{"formula": "ordered Sc0.5Al0.5N", "sg": "No. 123", "xc": "r2SCAN meta-GGA", "elastic Debye temperature [K]": 1015}
{"formula": "ordered Sc0.25In0.75N", "sg": "No. 221", "xc": "PET-MAD-S 1.6 (machine-learned potential)", "elastic Debye temperature [K]": 553.9}
{"formula": "AlCo", "sg": "P4/mmm", "xc": "optB88-vdW", "elastic Debye temperature [K]": 609.9, "measured": "AlCo (Pm-3m): Debye temperature 630 K (calorimetric, adiabatic low-temperature calorimetry)"}
{"formula": "Y3ScCu4", "sg": "No. 229", "xc": "PET-OMAD-S (machine-learned potential)", "elastic Debye temperature [K]": 297.3}
{"formula": "Pt3Au", "sg": "No. 221", "xc": "EAM (force field)", "elastic Debye temperature [K]": 203.9}
{"formula": "In6P3Sb2As", "sg": "No. 157", "xc": "DFT (PBEsol)", "remark": "doubtful: the k-mesh, or the interpolation on it, may be too coarse", "elastic Debye temperature [K]": 222.7}
{"formula": "ordered AgBr0.75Cl0.25", "sg": "No. 221", "xc": "DFT (PBE)", "elastic Debye temperature [K]": 136.5}
{"formula": "LaYLuScO6", "sg": "No. 146", "xc": "SevenNet-l3i5 (machine-learned potential)", "elastic Debye temperature [K]": 415.6}
{"formula": "HfSnSi2O8", "sg": "No. 71", "xc": "MACE-MPA-0+D3(BJ) (machine-learned potential)", "elastic Debye temperature [K]": 681.9}
{"formula": "ordered ZnTe0.5Se0.5", "sg": "No. 26", "xc": "Stillinger-Weber (force field)", "elastic Debye temperature [K]": 272.4}
{"formula": "InAlS3", "sg": "No. 155", "xc": "DFT (PBEsol)", "elastic Debye temperature [K]": 371.9}
{"formula": "SnSi5Ge6", "sg": "No. 8", "xc": "PET-OMat-S (machine-learned potential)", "elastic Debye temperature [K]": 387.3}
{"formula": "ordered Ga0.4Al0.6P0.4As0.6", "sg": "No. 44", "xc": "PET-OMat-S+D3(BJ) (machine-learned potential)", "elastic Debye temperature [K]": 394.3}
{"formula": "YInGa2Al2N6", "sg": "No. 1", "xc": "MACE-MPA-0+D3(BJ) (machine-learned potential)", "elastic Debye temperature [K]": 527.9}
{"formula": "ordered Al0.5In0.5N", "sg": "No. 115", "xc": "DFT (PBEsol)", "elastic Debye temperature [K]": 536.0}
{"formula": "YRe2SiB", "sg": "Cmcm", "xc": "MACE-MPA-0 (machine-learned potential)", "elastic Debye temperature [K]": 320.7}